Calculated properties

The (001) surface of monoclinic BiLaOS2 was studied in r²SCAN+rVV10, where its ionization potential equals 5.4 eV.

Within r²SCAN, lutetium cobalt boride (Lu3Co11B4) (P6/mmm) is found to have an average volume per atom of 11 Å³/atom.

Within r²SCAN, Ba(ClO3)2 (Fdd2) is found to have a ΔHf of -0.9 eV/atom. When Ba(ClO3)2 (phase not stated) is measured, the formation enthalpy is -181.7 kcal/mol, or -0.8755 eV/atom (298 K).

DyNiGe (Pnma) was studied in r²SCAN+DMFT at 600 K with a fixed double counting, paramagnetic (remark: 4f levels left out; 4f moments left out), where its PM-state E_gap (DMFT) equals 0.0 eV, its mass enhancement m*/m from DFT+DMFT equals 1.20, its Sommerfeld coefficient γ per formula unit from DMFT equals 5.1 mJ/(mol K²), its largest instantaneous local magnetic moment along one axis from DMFT equals 1.00 μB and its max. long-lived local moment mz (DMFT, PM phase) equals 0.10 μB.

calcium cobalt oxide (Ca3Co2O7) (Cmc2_1) was studied in r²SCANh, where its largest atomic magnetic moment equals 0.93 μB, its saturation magnetisation μ_0M_s equals 0.00 T and its ferromagnetic stabilization energy relative to the lowest competing magnetic order equals -8 meV per magnetic atom.

SrCaP2 (P-62m) was studied in r²SCAN+rVV10, where its magnetic moment per atom equals 0.0 μ_B/atom.

quaternary Heusler CoFeGaMn (F-43m) was studied in r²SCAN, where its density equals 8.20 g cm⁻³, its energy above the lowest-energy combination of other phases equals 161 meV atom⁻¹, its crystal binding energy relative to isolated atoms equals 3.94 eV/atom and its electronic DOS g(EF) equals 0.44 per eV per atom.

Within r²SCAN, GeSSe (P2_1/c) is found to have an average volume per atom of 28 Å³/atom.

copper gallium tin sulfide (CuGaSnS4) (I-4) was studied in r²SCAN+rVV10, where its shear modulus G equals 27 GPa and its Young's modulus E equals 68 GPa.

Within HSE06 without dispersion (on r²SCAN+rVV10's structures), SbSiTe3 (R-3) (scheme: MBD-FI, parts: layers) is found to have an exfoliation energy per unit area from dispersion-uncorrected HSE06 of 0.2 meV Å⁻².

AlI3O9 (P6_3) was studied in GW (G0W0 from HSE06), where its computed band gap equals 6.2 eV.

TaNiPt2 (Pmmn) was studied in r²SCAN, where its ΔHf equals -0.7 eV/atom.

Within r²SCAN+DMFT at 600 K with a fixed double counting, intermetallic Mn2Ga3 (P-3m1) (double counting: fixed, bands: r2scan, kelvin: 600) is found to have a magnetic-ion character at the poorer band edge in DMFT, set to 0 if gapless or if a wide band determines the gap of 0.00 % and a site-averaged persistent magnetic moment μ_Mn in DMFT of 2.70 μB.

The (011) surface of AsO4P (Pnma) was studied in r²SCAN+rVV10, where its surface energy γ equals 0.7 J m⁻².

KO2 (Immm) was studied in r²SCAN, where its shear modulus G equals 13 GPa and its Young's modulus E equals 34 GPa.

Within r²SCAN, thorium aluminum silicide (ThAlSi2) (P-3m1) is found to have a minimum plasma frequency over all directions of 2.29 eV, a maximum plasma frequency over all directions of 4.68 eV, an intraband plasma frequency for a-axis polarisation of 4.68 eV, a b-axis plasma frequency of 4.68 eV, a Drude plasma frequency for E ∥ c of 2.29 eV and an rms Fermi velocity of 5.75 10⁵ m/s.

Within PBEsol+DMFT at 600 K, dysprosium cobalt oxide (Dy3CoO6) (Cmc2_1) (remark: 4f levels left out) is found to have a DMFT fractional weight of one magnetic ion species in the states at the poorer gap edge of 84 %.

uranium niobium carbide (UNbC2) (R-3m) was studied in r²SCAN, where its bulk modulus B0 equals 217 GPa.

Within r²SCAN+rVV10, lautite (AsCuS) is found to have a ΔHf of -0.2 eV/atom. When it is measured, the formation enthalpy is -64.11 kJ/mol, or -0.2215 eV/atom (298 K, EMF with Cu+ solid electrolyte).

intermetallic MgAl2 (I4_1/amd) was studied in r²SCAN, where its shear modulus G equals 33 GPa and its Young's modulus E equals 85 GPa.

strontium vanadium oxide (SrV2O6) (Pbcn) was studied in HSE, where its ΔHf equals -2.6 eV/atom.

Within r²SCAN+rVV10, As4Si3 (P-43m) is found to have a ΔHf of -0.1 eV/atom.

The (0001) surface of intermetallic Fe3Cd2 (R-3m) was studied in r²SCAN, where its E_vac − EF equals 3.7 eV.

dolomite-type B2MgO6Sn was studied in r²SCAN, where its magnetic moment per atom equals 0.0 μ_B/atom.

Within DD-r²SCANH, β-P4S5 is found to have a difference between the lowest direct and fundamental band gaps (E_dir − Eg) in DD-r2SCANH of 0.00 eV.

copper manganese chloride (CuMnCl3) (R-3) was studied in r²SCAN+U (remark: the magnetic order is undecided), where its largest atomic magnetic moment equals 4.51 μB, its saturation magnetisation μ_0M_s equals 0.00 T and its ferromagnetic stabilization energy relative to the lowest competing magnetic order equals 0.0 meV per magnetic atom.

Within r²SCAN, Co2Si (Pnma) is found to have a ΔHf of -0.3 eV/atom. As measured, it has a formation enthalpy of -117.2 kJ/mol, or -0.4049 eV/atom (298 K).

Ba3O8P2 (R-3m) was studied in HSE, where its computed direct band gap equals 7.03 eV.

Within r²SCAN, chalcopyrite CuInSe2 is found to have a bulk modulus B0 of 61 GPa. Experiment gives it a bulk modulus of 62 GPa (chalcopyrite).

Within r²SCAN, the (01-12) surface of manganese iron silicide (MnFe3Si4) (R3) is found to have a surface energy γ of 1.9 J m⁻².

intermetallic Ti5Mn4In (P4/mmm) was studied in r²SCAN (remark: the magnetic order is undecided), where its magnetic moment per atom equals 0.2 μ_B/atom.

Within r²SCAN, the (010) surface of lithium lead fluoride (LiPbF5) (C2/c) is found to have a surface energy γ of 0.2 J m⁻².